DFT results

Formula	Symmetry	Case	measured	Method	Remark	Result
EuSiN2	No. 156	-	-	PBEsol	-	atomic volume 13.5 A^3/atom
Fe3Pd	No. 65	-	-	LAK	doubtful: it includes the strain energy of another functional's geometry	enthalpy of formation 0.14 eV per atom
TiAl2	Cmmm	+0.75% biaxial strain in the (001) plane	unstrained TiAl2 (Cmmm): volume 16.09 Å³/atom (diffraction)	PET-OMat-S (machine-learned potential)	-	atomic volume 16.1 A^3/atom
PbSe	-	nanosheet	-	PW91	without LO-TO splitting	maximum zone-center phonon frequency (no LO-TO splitting) 168 cm⁻¹
Ti2SnHfO8	No. 3	-	-	PBE	doubtful	orientationally averaged effective hole mass (harmonic average) 2.792 m_e
CSi3	No. 115	-	-	Tersoff (force field)	-	atomic volume 14.3 A^3/atom
Zr4Cr3N7	C2/m	-	-	AM05	-	calculated bandgap 0.00 eV
Th2N2BrCl	No. 11	-	-	PBEsol	doubtful	orientationally averaged effective hole mass (harmonic average) 1.121 m_e
NbVCP	No. 187	biaxial ε∥ = -1.6%, (10-10) plane	-	PET-MAD-S 1.6 (machine-learned potential)	-	energy difference ΔE with respect to the unstrained lattice 9.152 meV per atom; avg. in-plane stress (+ = tension) -7.404 GPa
ordered Cd0.5Zn0.5S	No. 156	uniaxial strain ∥ [11-20]: +2%	-	PW91	-	orientationally averaged effective hole mass (harmonic average) 0.406 m_e; energy difference ΔE with respect to the unstrained lattice 1.663 meV per atom; uniaxial stress σ (positive in tension) 1.122 GPa
GaAlP2	R3m	-	-	PBE	-	atomic volume 20.9 A^3/atom
RbSnBr3	Pm-3m	-1% biaxial strain in the (111) plane	-	PBE0	-	calculated bandgap 2.09 eV
δ-WN	-	biaxial ε∥ = -1.5%, (0001) plane	-	PBE	-	density of electronic states g(E) within roughly 0.2 eV on either side of the Fermi level 0.514 states/eV per atom; mean Fermi velocity ⟨vF⟩ 7.149 10⁵ m/s; energy difference ΔE with respect to the unstrained lattice 9.434 meV per atom; avg. in-plane stress (+ = tension) -9.993 GPa
4H-Ge	-	biaxial ε∥ = -4.5%, (0001) plane	unstrained Ge (Fd-3m): volume 22.63 Å³/atom (298 K, diffraction)	GFN1-xTB (tight binding)	-	atomic volume 23.0 A^3/atom
Ba2TaIrO6	P4/mmm	+4.5% biaxial strain in the (001) plane	-	CHGNet 0.3.0 (machine-learned potential)	-	energy difference ΔE with respect to the unstrained lattice 43.05 meV per atom; avg. in-plane stress (+ = tension) 10.88 GPa
In2Cu2AgNi	No. 187	under an applied pressure of 4.5 GPa	-	SevenNet-0 (machine-learned potential)	-	atomic volume 15.5 A^3/atom